First-principles data

When a freestanding sheet of SnBeS2 [Cm] (3L) is calculated with DFT-LDA, the calculated smallest direct gap is 2.110 eV.

When the point defect V_{As}^{0} (site 4 of 4) in Ga5AlAs6 [R3] (48-atom simulation cell, with respect to the elemental phases) is calculated with DFT (PBE), the formation energy is 3.10 eV.

We ran DFT-LDA on the point defect V_{Ga}^{0} in alpha-Ga2O3 [R-3c] (40-atom cell, O-rich growth conditions) (remark: doubtful: it includes the strain energy of another functional's geometry) and found that its formation energy is 5.00 eV.

When the (110) surface plane of chalcopyrite LiInSe2 (4.2 Å slab) is calculated with PBEsol+D3(BJ), the calculated band gap is 2.37 eV. In the lab, bulk LiInSe2 (Pna21) shows a band gap of 2.83 eV (300 K, UV-vis-NIR transmission).

We ran SevenNet-l3i5 (machine-learned potential) on the (11-20) surface plane of InGaAlAs3 [P3m1] (6.2 Å slab) and found that its surface energy is 0.53 J/m2.

We ran rev-vdW-DF2 on the point defect P_{S} (site 3 of 3) in NbMoS3Se [P3m1] (1 out of 12) and found that its density of states within about 0.4 eV of the Fermi level is 0.393 states/eV per atom.

When PbCdTe2 [R-3m] is calculated with r2SCAN+SOC (remark: doubtful: the average over energy may be far from the value at the Fermi level itself, and can even change the other way), the density of states within about 0.4 eV of the Fermi level is 0.110 states/eV per atom.

We ran r2SCAN meta-GGA on the (110) surface of Pb2SnSe2Te [I4/mmm] (12.2 Å film) and found that its ionization potential is 3.85 eV.

We ran DFT (PBE) on LaPt2Si2 [P4/nmm] and found that its volume is 18.6 Å³/atom.

We ran PBE+D3(BJ) on a sheet of GaS [P-6m2] (2 layers) and found that its mean distance to the nearest neighbour is 2.342 Å, its height between the outermost atoms is 12.34 Å and its mean spacing of the layers is 7.704 Å.

When the point defect O_{i}^{0} in GeBiSbTe4 [C2/m] (42-site supercell) is calculated with optB88-vdW, the calculated widest gap near the Fermi level is 0.503 eV and the calculated gap between filled and empty levels is 0.503 eV. In the lab, undoped GeBiSbTe4 (trigonal, R-3m) shows a band gap of 0.2 eV.

We ran DFT (PBEsol) on the (0001) surface plane of lonsdaleite-type Sn (15.2-Å-thick slab passivated with hydrogen) (remark: doubtful) and found that its density of states within about 0.2 eV of the Fermi level is 0.025 states/eV per atom.